Sc4RhCo2Hg [R-3m] by PET-OMat-S (machine-learned potential) -> elastic stiffness constant C44 41.48 GPa, Poisson's ratio (Hill) 0.342, polycrystalline longitudinal sound velocity 4.624 km/s, polycrystalline transverse sound velocity 2.264 km/s, Debye characteristic temperature from elastic data 292.0 K
Ag8Al [I4/mmm, No. 139] by EAM (force field) -> elastic stiffness constant C44 44.56 GPa, Poisson's ratio (Hill) 0.364, polycrystalline longitudinal sound velocity 3.802 km/s, polycrystalline transverse sound velocity 1.757 km/s, Debye characteristic temperature from elastic data 229.2 K
BaRuPF [P4/nmm] by PET-MAD-S 1.6 (machine-learned potential) -> elastic stiffness constant C44 36.67 GPa, Poisson's ratio (Hill) 0.254, polycrystalline longitudinal sound velocity 4.593 km/s, polycrystalline transverse sound velocity 2.638 km/s, Debye characteristic temperature from elastic data 323.7 K
SrPbW2Se8 [I-4, No. 82] by PET-MAD-S 1.6 (machine-learned potential) -> elastic stiffness constant C44 8.67 GPa, Poisson's ratio (Hill) 0.368, polycrystalline longitudinal sound velocity 2.752 km/s, polycrystalline transverse sound velocity 1.257 km/s, Debye characteristic temperature from elastic data 136.8 K
Na2LiMnH6 [P-3m1] by DFT-PBEsol -> elastic stiffness constant C44 4.85 GPa, highest spin magnetic moment among all atomic sites 2.042 Bohr magnetons, Poisson's ratio (Hill) 0.228, polycrystalline longitudinal sound velocity 4.517 km/s, polycrystalline transverse sound velocity 2.681 km/s, Debye characteristic temperature from elastic data 396.2 K
MgSc2HfO6 [R-3, No. 148] by SevenNet-l3i5 (machine-learned potential) -> elastic stiffness constant C44 39.86 GPa, Poisson's ratio (Hill) 0.265, polycrystalline longitudinal sound velocity 6.283 km/s, polycrystalline transverse sound velocity 3.550 km/s, Debye characteristic temperature from elastic data 508.7 K
Ni2FeTaO6 [R3] by PET-OMat-S (machine-learned potential) -> elastic stiffness constant C44 78.27 GPa, Poisson's ratio (Hill) 0.306, polycrystalline longitudinal sound velocity 6.425 km/s, polycrystalline transverse sound velocity 3.396 km/s, Debye characteristic temperature from elastic data 511.8 K
TiZr3S6Se2 [R-3m, No. 166] by PET-OMAD-S (machine-learned potential) -> elastic stiffness constant C44 26.73 GPa, Poisson's ratio (Hill) 0.235, polycrystalline longitudinal sound velocity 4.298 km/s, polycrystalline transverse sound velocity 2.531 km/s, Debye characteristic temperature from elastic data 297.5 K
Zr3FeSe6 [R-3, No. 148] by PET-OMat-S (machine-learned potential) -> elastic stiffness constant C44 34.00 GPa, Poisson's ratio (Hill) 0.225, polycrystalline longitudinal sound velocity 4.193 km/s, polycrystalline transverse sound velocity 2.498 km/s, Debye characteristic temperature from elastic data 290.8 K
In4Al2P3As3 [P3m1, No. 156] by PET-OMAD-S (machine-learned potential) -> elastic stiffness constant C44 25.55 GPa, Poisson's ratio (Hill) 0.298, estimated Vickers hardness (empirical correlation) 4.455 GPa, polycrystalline longitudinal sound velocity 4.725 km/s, polycrystalline transverse sound velocity 2.533 km/s, Debye characteristic temperature from elastic data 288.0 K
LiZrRhSn [F-43m, No. 216] by DFT-PBEsol -> elastic stiffness constant C44 95.15 GPa, Poisson's ratio (Hill) 0.276, polycrystalline longitudinal sound velocity 5.359 km/s, polycrystalline transverse sound velocity 2.983 km/s, Debye characteristic temperature from elastic data 389.5 K
Au3InSn3 [R-3, No. 148] by PET-OMat-S (machine-learned potential) -> elastic stiffness constant C44 2.54 GPa, Poisson's ratio (Hill) 0.455, polycrystalline longitudinal sound velocity 2.384 km/s, polycrystalline transverse sound velocity 0.687 km/s, Debye characteristic temperature from elastic data 78.82 K
Cd2Hg2ZnSe5 [I-4m2] by DFT-PBEsol -> elastic stiffness constant C44 23.70 GPa, Poisson's ratio (Hill) 0.363, polycrystalline longitudinal sound velocity 3.386 km/s, polycrystalline transverse sound velocity 1.572 km/s, Debye characteristic temperature from elastic data 175.0 K
AgInTe2 [I-42d, No. 122] by PET-OMat-S (machine-learned potential) -> elastic stiffness constant C44 17.67 GPa, Poisson's ratio (Hill) 0.345, polycrystalline longitudinal sound velocity 3.033 km/s, polycrystalline transverse sound velocity 1.476 km/s, Debye characteristic temperature from elastic data 150.9 K; vs experiment: longitudinal speed of sound 3.12 km/s (at room temperature, by ultrasonic pulse-echo, on a polycrystal), transverse speed of sound 1.5 km/s (at room temperature, by ultrasonic pulse-echo, on a polycrystal), Debye temperature 155.9 K (extrapolated to 0 K)
Mn2FePt2CoAl2 [P-4m2, No. 115] by PET-OMat-S (machine-learned potential) -> elastic stiffness constant C44 115.5 GPa, Poisson's ratio (Hill) 0.321, polycrystalline longitudinal sound velocity 5.228 km/s, polycrystalline transverse sound velocity 2.684 km/s, Debye characteristic temperature from elastic data 378.3 K
Hf2FeCo3 [P63/mmc] by PET-OMat-S (machine-learned potential) -> elastic stiffness constant C44 55.94 GPa, Poisson's ratio (Hill) 0.302, polycrystalline longitudinal sound velocity 4.468 km/s, polycrystalline transverse sound velocity 2.380 km/s, Debye characteristic temperature from elastic data 331.3 K